First-principles data

r2SCANh predicts that Al<sub>2</sub>AsSb in P-4m2 (+2.4% biaxial (001) strain at constant perpendicular cell length) has a theoretical smallest direct gap of 1.472 eV, an energy difference ΔE with respect to the unstrained lattice of 12.99 meV atom⁻¹ and an average in-plane stress (tensile positive) of 3.273 GPa.
vdW-DF3-opt2 gives CsKMgSe<sub>2</sub> in I-4m2 a theoretical smallest direct gap of 1.679 eV.
HSE06 predicts that BeCd<sub>4</sub>S<sub>5</sub> in I-4 (external pressure of 0.5 GPa) has a theoretical smallest direct gap of 2.619 eV.
Experimentally, InGaP2 (alloy, F-43m) has a band gap of 1.9 eV (295 K). LDA predicts that InGaP<sub>2</sub> in P3m1 has a theoretical smallest direct gap of 0.622 eV.